diamond cubic Si [Fd-3m] | SCAN | shear modulus (Hill average): 69.90 GPa | Young's modulus (Hill average): 169.0 GPa | elastic constant C11: 167.7 GPa | elastic constant C12: 61.38 GPa | elastic constant C44: 83.98 GPa [experimental value: shear modulus = 65 GPa, Young's modulus = 163 GPa (single crystal, listed for {111} crack plane), C11 = 166 GPa (diamond, ultrasonic wave propagation), C12 = 64 GPa (cubic, single crystal, 298 K, adiabatic), C44 = 79.6 GPa (cubic, single crystal, 298 K)]
cubic scandium nitride (ScN) [Fm-3m], in the unit cell of InN | MACE-MPA-0 (machine-learned potential) | shear modulus (Hill average): 125.5 GPa | Young's modulus (Hill average): 287.4 GPa | elastic constant C11: 245.2 GPa | elastic constant C12: 79.60 GPa | elastic constant C44: 166.0 GPa | Poisson's ratio (Hill average): 0.145
rhombohedral HfMoCN [R3m] | MACE-MPA-0 (machine-learned potential) | shear modulus (Hill average): 114.2 GPa | Young's modulus (Hill average): 296.1 GPa | elastic constant C11: 407.7 GPa | elastic constant C12: 193.0 GPa | elastic constant C13: 164.0 GPa | elastic constant C33: 339.1 GPa
cubic LiAg2Al [Fm-3m] | PET-MAD-S 1.6 (machine-learned potential) | shear modulus (Hill average): 37.10 GPa | Young's modulus (Hill average): 95.99 GPa | elastic constant C11: 100.0 GPa | elastic constant C12: 66.26 GPa | elastic constant C44: 62.40 GPa | Poisson's ratio (Hill average): 0.294
tetragonal Pt5InPb [P4/mmm] | PET-OMat-S (machine-learned potential) | shear modulus (Hill average): 47.11 GPa | Young's modulus (Hill average): 127.8 GPa | elastic constant C11: 190.5 GPa | elastic constant C12: 132.5 GPa | elastic constant C13: 122.3 GPa | elastic constant C33: 204.0 GPa
monoclinic HfZr2N3 [C2/m], ordered, space group C2/m | SevenNet-l3i5 (machine-learned potential) | shear modulus (Hill average): 123.9 GPa | Young's modulus (Hill average): 318.2 GPa | highest zone-centre vibration of the computed cell: 489.9 cm⁻¹ | energy relative to the Immm order: -3.031 meV/atom | Poisson's ratio (Hill average): 0.285 | longitudinal speed of sound in a polycrystal: 6.676 km/s
trigonal In3GaTe4 [P3m1] | PET-OMat-S+D3(BJ) (machine-learned potential) | shear modulus (Hill average): 13.52 GPa | Young's modulus (Hill average): 34.46 GPa | elastic constant C11: 53.72 GPa | elastic constant C12: 20.27 GPa | elastic constant C13: 12.96 GPa | elastic constant C33: 36.03 GPa
tetragonal YScN2 [P4/mmm] | DFT-PBE | shear modulus (Hill average): 133.3 GPa | Young's modulus (Hill average): 319.0 GPa | elastic constant C11: 353.2 GPa | elastic constant C12: 78.28 GPa | elastic constant C13: 91.05 GPa | elastic constant C33: 349.6 GPa
B2 RuAl [Pm-3m] | PET-OMat-S (machine-learned potential) | shear modulus (Hill average): 95.86 GPa | Young's modulus (Hill average): 247.1 GPa | elastic constant C11: 282.3 GPa | elastic constant C12: 151.2 GPa | elastic constant C44: 123.6 GPa | Poisson's ratio (Hill average): 0.289 [experimental value: shear modulus = 106 GPa (polycrystal, experimental column of Table 8), Young's modulus = 267 GPa, Poisson's ratio = 0.28 (polycrystal, experimental column of Table 8)]
tetragonal Sr2HfNbO6 [P4/mmm] | SevenNet-0 (machine-learned potential) | shear modulus (Hill average): 69.50 GPa | Young's modulus (Hill average): 182.1 GPa | elastic constant C11: 249.0 GPa | elastic constant C12: 143.3 GPa | elastic constant C13: 88.31 GPa | elastic constant C33: 302.2 GPa
monoclinic HfCoNi2Si4 [Pm] | MACE-MPA-0 (machine-learned potential) | shear modulus (Hill average): 55.38 GPa | Young's modulus (Hill average): 146.9 GPa | Poisson's ratio (Hill average): 0.326 | longitudinal speed of sound in a polycrystal: 5.405 km/s | transverse speed of sound in a polycrystal: 2.745 km/s | elastic Debye temperature: 387.6 K
Ta5C6 [P63/mcm] | SevenNet-0 (machine-learned potential) | shear modulus (Hill average): 108.2 GPa | Young's modulus (Hill average): 284.5 GPa | elastic constant C11: 391.0 GPa | elastic constant C12: 190.1 GPa | elastic constant C13: 192.4 GPa | elastic constant C33: 370.2 GPa
LiDy4ReCd2 [R-3m] | SevenNet-l3i5 (machine-learned potential) | shear modulus (Hill average): 11.52 GPa | Young's modulus (Hill average): 32.11 GPa | elastic constant C11: 71.25 GPa | elastic constant C12: 58.13 GPa | elastic constant C13: 26.44 GPa | elastic constant C33: 90.91 GPa
monoclinic SnGe13 [Cm] | GFN1-xTB (tight binding) | shear modulus (Hill average): 32.02 GPa | Young's modulus (Hill average): 83.19 GPa
rhombohedral Mg2Zn2SeTe3 [R3m] | PET-OMAD-S (machine-learned potential) | shear modulus (Hill average): 15.34 GPa | Young's modulus (Hill average): 41.16 GPa | elastic constant C11: 69.16 GPa | elastic constant C12: 33.05 GPa | elastic constant C13: 28.06 GPa | elastic constant C33: 73.60 GPa
rock salt yttrium nitride [Fm-3m] | DFT-PBE | shear modulus (Hill average): 119.7 GPa | Young's modulus (Hill average): 286.8 GPa | elastic constant C11: 311.0 GPa | elastic constant C12: 82.16 GPa | elastic constant C44: 123.3 GPa
rhombohedral PdNiSi4 [R-3m] | MACE-MPA-0 (machine-learned potential) (remark: doubtful: it relaxed to a cell whose proportions differ from the given one's by over 8%) | shear modulus (Hill average): 31.36 GPa | Young's modulus (Hill average): 87.84 GPa | elastic constant C11: 171.2 GPa | elastic constant C12: 116.2 GPa | elastic constant C13: 141.0 GPa | elastic constant C33: 218.1 GPa
tetragonal Ba2BiNbO6 [P4/mmm] | MACE-MPA-0 (machine-learned potential) | shear modulus (Hill average): 49.60 GPa | Young's modulus (Hill average): 128.7 GPa | elastic constant C11: 215.6 GPa | elastic constant C12: 53.24 GPa | elastic constant C13: 51.00 GPa | elastic constant C33: 210.0 GPa
orthorhombic LiBiWO6 [Imma] | PET-MAD-S 1.6+D3(BJ) (machine-learned potential) | shear modulus (Hill average): 70.76 GPa | Young's modulus (Hill average): 171.4 GPa | Poisson's ratio (Hill average): 0.211 | longitudinal speed of sound in a polycrystal: 5.759 km/s | transverse speed of sound in a polycrystal: 3.486 km/s | elastic Debye temperature: 458.0 K
orthorhombic CsY2CuS4 [Cmcm] | PET-MAD-S 1.6 (machine-learned potential) | shear modulus (Hill average): 34.41 GPa | Young's modulus (Hill average): 86.05 GPa
orthorhombic silver tantalate (AgTaO3) [Cmcm] | DFT-PBE | shear modulus (Hill average): 12.39 GPa | Young's modulus (Hill average): 34.80 GPa | Poisson's ratio (Hill average): 0.405 | longitudinal speed of sound in a polycrystal: 3.511 km/s | transverse speed of sound in a polycrystal: 1.404 km/s
tetragonal Ni6InSn [P4/mmm] | MACE-MPA-0 (machine-learned potential) | shear modulus (Hill average): 75.15 GPa | Young's modulus (Hill average): 195.0 GPa | elastic constant C11: 228.0 GPa | elastic constant C12: 128.3 GPa | elastic constant C13: 126.6 GPa | elastic constant C33: 225.9 GPa
monoclinic GeZn2O3 [C2] | MACE-MPA-0 (machine-learned potential) | shear modulus (Hill average): 33.75 GPa | Young's modulus (Hill average): 91.21 GPa | Poisson's ratio (Hill average): 0.351 | longitudinal speed of sound in a polycrystal: 5.222 km/s | transverse speed of sound in a polycrystal: 2.500 km/s | elastic Debye temperature: 357.0 K
orthorhombic In3GaAsSb3 [Amm2] | PET-MAD-S 1.6 (machine-learned potential) | shear modulus (Hill average): 22.60 GPa | Young's modulus (Hill average): 58.40 GPa | Poisson's ratio (Hill average): 0.292 | Vickers hardness (empirical estimate): 3.412 GPa | longitudinal speed of sound in a polycrystal: 3.711 km/s | transverse speed of sound in a polycrystal: 2.011 km/s